First-principles data

rev-vdW-DF2 run on CdSn2Se2Te (C2, no. 5) finished: mean atomic volume = 28.7 Å^3/atom
PBE run on Ga6BSb7 (R3m, no. 160) finished: mean atomic volume = 28.3 Å^3/atom
PBE+U run on NaLaTi2O6 (P4/mmm, no. 123) finished: mean atomic volume = 12.2 Å^3/atom
PBEsol run on LiGaS2 (Cm, no. 8) finished: mean atomic volume = 20.0 Å^3/atom; vs expt.: LiGaS2 (Pna21): volume = 19.90 Å³/atom (diffraction)
r2SCAN run on FeSi-type OsSi (P213, no. 198) finished: mean atomic volume = 13.5 Å^3/atom; vs expt.: volume = 13.22 Å³/atom (diffraction)
PBEsol run on TaSiC2 (P3m1, no. 156), (0001) biaxial strain, ε = +2.4% finished: mean atomic volume = 12.5 Å^3/atom
PBE+D3(BJ) run on CdZnBr2I2 (Pmm2, no. 25) finished: mean atomic volume = 34.1 Å^3/atom
PET-MAD-S 1.6 (machine-learned potential) run on In2Ga3SbAs4 (R3m, no. 160) finished: mean atomic volume = 26.3 Å^3/atom
BLYP run on Pb2BiTaO6 (P4/mmm, no. 123) finished: mean atomic volume = 16.5 Å^3/atom
PBEsol run on Hf2CB (R-3m, no. 166) finished: mean atomic volume = 13.0 Å^3/atom
LDA run on TiNiAl2 (Fm-3m, no. 225) (remark: doubtful) finished: mean atomic volume = 13.3 Å^3/atom
PET-OMat-S (machine-learned potential) run on W4Cu3 (Fmm2, no. 42) finished: mean atomic volume = 14.5 Å^3/atom
PET-OMat-S (machine-learned potential) run on CoMn (R-3m) finished: mean atomic volume = 10.4 Å^3/atom
PBEsol run on GdAg3B (Pm-3m, no. 221) finished: mean atomic volume = 17.6 Å^3/atom
PBE run on MoWO6 (P4/mmm), +1% biaxial strain in the (001) plane finished: mean atomic volume = 14.3 Å^3/atom
MACE-MPA-0+D3(BJ) (machine-learned potential) run on Mg7ZnO8 (P2/m, no. 10), (010) biaxial strain, ε = +1.5% finished: mean atomic volume = 9.6 Å^3/atom
PET-OMAD-S (machine-learned potential) run on SnSi2CGe2 (Imm2) finished: mean atomic volume = 18.9 Å^3/atom
r2SCAN run on Cd3F2Br2Cl2 (Fmmm, no. 69) finished: mean atomic volume = 28.6 Å^3/atom
PBE run on PtNi3Si4 (R3, no. 146) finished: mean atomic volume = 12.5 Å^3/atom
rev-vdW-DF2 run on In2S3 (R-3c, no. 167), (10-10) biaxial strain, ε = -1% finished: mean atomic volume = 22.6 Å^3/atom; vs expt.: unstrained In2S3 (R-3c): volume = 21.83 Å³/atom (diffraction)
PET-OMat-S (machine-learned potential) run on sphalerite ZnTe finished: mean atomic volume = 29.5 Å^3/atom; vs expt.: volume = 28.22 Å³/atom (diffraction)
PET-OMat-S (machine-learned potential) run on In4PAsSb2 (I-4, no. 82) finished: mean atomic volume = 32.0 Å^3/atom
MACE-MPA-0 (machine-learned potential) run on LiLa2ZnGa2 (P-6m2, no. 187) (remark: doubtful: it relaxed to a cell whose proportions differ from the given one's by over 8%) finished: mean atomic volume = 23.4 Å^3/atom
SevenNet-l3i5 (machine-learned potential) run on InAlP2 (P3m1, no. 156) finished: mean atomic volume = 23.5 Å^3/atom
PBE+D3(BJ) run on MgCu2Se2 (P-4m2, no. 115), ε_[100] = +0.5%, uniaxial finished: mean atomic volume = 19.4 Å^3/atom
LDA run on cubic CsTlCl3 (Fm-3m, no. 225), ε_[111] = +3%, uniaxial finished: mean atomic volume = 31.7 Å^3/atom
PET-MAD-S 1.6 (machine-learned potential) run on RuCuAl2 (Cmmm, no. 65), (100) biaxial strain, ε = -1.5% finished: mean atomic volume = 12.8 Å^3/atom
rigid-ion Morse (force field) run on GeTiO4 (Cmmm) finished: mean atomic volume = 9.9 Å^3/atom
PBE+U run on BiMnCrO6 (P42nm, no. 102) finished: mean atomic volume = 11.5 Å^3/atom
PBEsol run on Ni5Cu3In4 (P3m1, no. 156), ε_[0001] = -2%, uniaxial finished: mean atomic volume = 13.6 Å^3/atom
PBEsol run on Li2CuBi (Fm-3m, no. 225), P = 8 GPa finished: mean atomic volume = 14.4 Å^3/atom
AM05 run on NaHNb2O6 (R3, no. 146) finished: mean atomic volume = 12.0 Å^3/atom